FeSi-type RuSi in P213 by GW (G0W0@PBE) (remark: doubtful: the step to a band edge, which was taken from another method's bands, may not hold here) => calculated bandgap 0.3 eV; vs experimental value: band gap 0.31 eV (activated resistivity)
AlGaBN₃ in P3m1, trigonal, at 7.5 GPa by PBE => calculated bandgap 2.9 eV
Pt₂AgAsO₄ in Immm, orthorhombic by PBE => calculated bandgap 0.0 eV
matlockite-type BaFI in P4/nmm, +1.6% uniaxial strain along [100], other dimensions held by PBE+D3 => calculated bandgap 3.9 eV
InAl₅N₆ in P4/mmm, tetragonal by MS2 => calculated bandgap 2.6 eV
Si₄CGe₃ in Amm2, orthorhombic by LDA => calculated bandgap 0.0 eV
AlBiO₃ in P6₃/mmc, hexagonal by PBEsol => calculated bandgap 1.3 eV
Al₄As₃Sb in R3m, rhombohedral, under biaxial strain of +2% in the (0001) plane by PBE => calculated bandgap 0.5 eV
PbSi₄C₅ in P3m1, trigonal by RPBE (remark: doubtful: so small a gap may close between the k-points) => calculated bandgap 0.0 eV
GaAl₂In₂P₅ in C2, monoclinic, in the unit cell of In₂Al₂GaAs₅ by HSE06@PBE => calculated bandgap 1.8 eV
ZnMgO₂ in P3m1, trigonal, ordered, space group P3m1, 50% unlike pairs by HSE06@PBE => calculated bandgap 3.6 eV; vs experimental value: Mg0.5Zn0.5O (alloy): band gap 4.5 eV (film, metastable solid solution)
FeSnS3 in R3m by r2SCAN+rVV10 (remark: not the ground state) => calculated bandgap 0.0 eV
C₃Si₂ in R3m, rhombohedral by r2SCANh => calculated bandgap 1.1 eV
MoC in P6₃/mmc, hexagonal by r2SCAN+rVV10 => calculated bandgap 0.0 eV; vs experimental value: MoC (phase not stated): band gap 0 eV (a metal, no gap)
ZnCdMg₂O₄ in P4/mmm, tetragonal, under biaxial strain of -1% in the (100) plane by HSE06@PBE => calculated bandgap 1.6 eV
Sn2Ge2SSe3 in R-3m, +2.4% biaxial strain in the (0001) plane, other dimensions held by PBEsol => calculated bandgap 0.0 eV